Calculated properties

## 2H-aluminium phosphide, (11-20)-plane biaxial strain: -1.2%
LDA results
remark: without LO-TO splitting
highest Γ-point phonon frequency: 447 cm⁻¹

## InGa3O6 (Cm)
MACE-MPA-0+D3(BJ) (machine-learned potential) results
shear modulus (VRH average): 50.89 GPa
Young's modulus E in the Hill approximation: 127.7 GPa
ν_VRH: 0.255
v_L (polycrystal): 5.132 km/s
polycrystalline shear wave velocity: 2.944 km/s
Θ_D (elastic): 426.7 K

## rhombohedral Co3Mn2S2 (R-3m), (0001)-plane biaxial strain: -3%
PET-OMat-S (machine-learned potential) results
ΔE vs. the undeformed cell: 13.71 meV per atom
mean biaxial stress (tension positive): -5.656 GPa

## tetragonal Hf2ZrNb2N5 (I4mm)
PET-MAD-S 1.6 (machine-learned potential) results
c44: 54.55 GPa
ν_VRH: 0.304
v_L (polycrystal): 6.067 km/s
polycrystalline shear wave velocity: 3.220 km/s
Θ_D (elastic): 475.6 K

## Ga2PAs (P3m1)
HSE06@PBE results
calculated E_g: 1.62 eV
experimental value: Ga2PAs (alloy, F-43m): band gap = 2.0 eV (300 K)

## W3Nb2 (C2/m)
TPSS results
DOS within ~0.2 eV of E_F: 0.479 states/eV per atom

## tetragonal Cs2FCl (P4/mbm)
rSCAN results
atomic volume: 32.0 Å³/atom

## cubic barium aluminum tantalate (Fm-3m)
PBEsol results
remark: without LO-TO splitting
highest Γ-point phonon frequency: 780 cm⁻¹